First-principles data

AgAlO2 (P63/mmc), +0.75% uniaxial strain along [1-100]
functional: HSE06
computed minimum direct energy gap: 4.143 eV

orthorhombic SrMgC4 (Cmmm)
functional: AFQMC
cohesive energy Ec: 5.455 eV per atom

AgZn2AlTe4 (I-42m)
functional: HSE06
electron band mass: 0.13 mₑ

rhombohedral Mg2Pb2SnS5 (R3m), external pressure of 3 GPa
functional: r²SCAN
remark: without LO-TO splitting
highest-frequency Γ mode without LO–TO splitting: 339 cm-1

monoclinic SiO2 (P21/c), +1.5% biaxial strain parallel to (100), zero out-of-plane strain
functional: PBEsol
ΔE vs. the undeformed cell: -0.477 meV atom⁻¹
mean in-plane normal stress in the tension-positive convention: 0.875 GPa

TaNb3C4 (Pm-3m)
functional: r²SCAN+SOC
computed energy band gap: 0.0 eV

tetragonal MgYSn2 (P4/mmm)
functional: r²SCAN
lattice parameter a: 4.754 angstrom
c lattice constant: 4.363 angstrom
crystal density: 5.904 g/cc
nearest-neighbor distance averaged over all atoms: 3.226 angstrom

tetragonal Mg2PdAg (P4/mmm)
functional: LDA+U
remark: doubtful
DOS near EF (about ±0.2 eV): 0.342 states/eV per atom
mean Fermi velocity ⟨vF⟩: 8.833 10⁵ m/s

orthorhombic ordered In0.5Ga0.5P0.5Sb0.5 (Pmm2)
functional: revTPSS
remark: doubtful: it includes the strain energy of another functional's geometry
ΔEf: -0.1 eV per atom

cubic MgScAuCu (F-43m)
functional: revTPSS
atomic volume: 17 Å^3/atom

δ-MoN (P63mc)
functional: HSE06
computed energy band gap: 0.0 eV
observed: band gap = 0 eV (a metal, no gap)

Ge5SSeTe3 (Cm)
functional: r²SCAN
atomic volume: 26 Å^3/atom